Computed values

DFT (r2SCAN) run on CdGa4P4S (R3m), +1.5% biaxial strain in the (10-10) plane, other dimensions held finished: calculated lowest direct bandgap = 1.649 eV
hybrid DFT (HSE06) run on InGaP2 (P3m1), +1.5% biaxial strain in the (0001) plane, other dimensions held finished: calculated lowest direct bandgap = 1.292 eV [observed: unstrained Ga0.5In0.5P (alloy, F-43m): band gap 1.9 eV (298 K, direct, random alloy (disordered Ga/In))]
TASK run on MgN2Sn (Cm) finished: calculated lowest direct bandgap = 1.513 eV [observed: MgN2Sn (alloy, Fm-3m): band gap 2.3 eV]
rSCAN run on BCuHgSe4Zn (I-4), +1% uniaxial strain along [100] finished: calculated lowest direct bandgap = 0.525 eV
DD-r2SCANH run on NaLi3Ta4O12 (Im-3) finished: calculated lowest direct bandgap = 5.084 eV
HSE06+D3(BJ) run on N (P-1), at 3 GPa finished: calculated lowest direct bandgap = 8.763 eV [observed: N2 (Pa-3): optical gap 8.5 eV (film, 6 K, VUV absorption)]
hybrid DFT (HSE06) run on As4SiSnZn2 (I-42m) finished: calculated lowest direct bandgap = 0.786 eV
hybrid DFT (HSE06) run on As2CsMg3PZn (Pmm2) finished: calculated lowest direct bandgap = 1.779 eV, directionally averaged hole effective mass (harmonic mean) = 0.440 m_e, optical transition energy (median) = 4.764 eV